First-principles data

Al47LaSi16 [I4/mmm] | r²SCAN | density: 3.06 g/cm³ | energy above competing phases: 188 meV/atom | cohesive energy: 3.71 eV/atom | states at Fermi level: 0.39 per eV per atom
V3CoMg4P16O48 [P-1] | r2SCAN+U, without spin-orbit coupling, averaged at 300 K, over all directions | mean hole mass: 12.08 mₑ
(100)-oriented Al2IrFe surface [I4/mmm] | r²SCAN | surface energy: 2.10 J/m²
Mg4Sc5In3S16 [P1] | r2SCAN+rVV10 | volume: 21.6 Å³ per atom
zinc-blende BSb | r2SCAN+rVV10 | energy of formation: 0.30 eV per atom
TiTm2O5 [Pnma] | r²SCAN | energy of formation: -3.81 eV per atom
(110)-oriented W4La12O25Cl10 surface [P1] | r2SCAN+rVV10 | surface energy: 0.77 J/m²
InBiLu2S6 [C2/m] | r2SCAN+rVV10 | energy of formation: -1.40 eV per atom
Zr8Ge3Si12P [Pmm2] | r²SCAN | energy of formation: -0.65 eV per atom
(112)-oriented CuBaSi surface [Immm] | r²SCAN | work function: 2.75 eV
PaPt5Al [P4/mmm], neutral Pt vacancy | r2SCAN with the RPA's correction | energy of a vacancy of Pt with the RPA's correction: 1.66 eV
TaCa3Si2B3O14 [P321] | r²SCAN | density: 4.26 g/cm³ | energy above competing phases: 70 meV/atom | cohesive energy: 6.58 eV/atom
SiO2 [I-42d] | r²SCAN | energy of formation: -2.93 eV per atom [observed: SiO2 (α-tridymite): formation enthalpy = -909.06 kJ/mol, or -3.1406 eV/atom (298 K)]
(0001)-oriented Pt2Ta9C8 surface [R-3m] | r²SCAN | work function: 4.33 eV
GeO2 [Pm] | r²SCAN | volume: 10.3 Å³ per atom [observed: GeO2 (P42/mnm): volume = 9.20 Å³/atom (diffraction)]
GaRhTi6 [P4/mmm], Vac_Ga^{0}, Ga-rich growth conditions | r²SCAN | defect formation energy: 3.93 eV
BiLa3S3 [P213] | r2SCAN+rVV10 | shear modulus: 25 GPa | Young's modulus: 66 GPa
InAs2O6 [Cc] | HSE | net moment: 0.00 μB per atom
(010)-oriented HfAl39N40 surface [Cm] | r²SCAN (remark: may be polar) | surface energy: 2.30 J/m²
Hg4Hf6C5 [C2/m] | r²SCAN | density: 12.97 g/cm³ | cohesive energy: 5.98 eV/atom | states at Fermi level: 0.157 per eV per atom
AlGaO3 [R32] | r²SCAN | bulk modulus: 246 GPa
Al7In3Sb10 [C222] | HSE06 with spin-orbit coupling | excess of the least direct gap over the band gap by HSE06 with spin-orbit coupling: 0.06 eV | narrowing of HSE06's band gap by spin-orbit coupling: 0.22 eV
Ta2C [P-3m1] | GGA-PBEsol | calculated band gap: 0.00 eV [observed: Ta2C (hexagonal L'3 type, P63/mmc): band gap = 0 eV (a metal, no gap)]
HfSiO4 [P21/c] | r²SCAN | bulk modulus: 197 GPa
InAg32Li7F40 [P-4] | r²SCAN | volume: 12.9 Å³ per atom
BiHgW2Nb2Ti2 [Cmcm] | r²SCAN | bulk modulus: 122 GPa
PdNiV2Ti4 [Pmmm] | r²SCAN | largest atomic moment: 1.08 μB | magnetisation: 0.00 T | size of the spin polarisation at Fermi level: 0.00 % | lead of parallel spins over the best other order: -27 meV per magnetic atom
InSb2Se [P-1] | G0W0@r2SCAN | calculated band gap by G0W0: 0.99 eV
double perovskite NbLa2LiO6 | HSE | calculated band gap: 5.08 eV
Hf3Sn2CN [P21/m] | r²SCAN | energy of formation: -0.93 eV per atom
Cs5Mo4AsO16 [P-1], no spin | r²SCAN | volume: 20.5 Å³ per atom
TiAs2O5 [P21/c] | HSE | calculated least direct gap: 4.68 eV | density: 2.70 g/cm³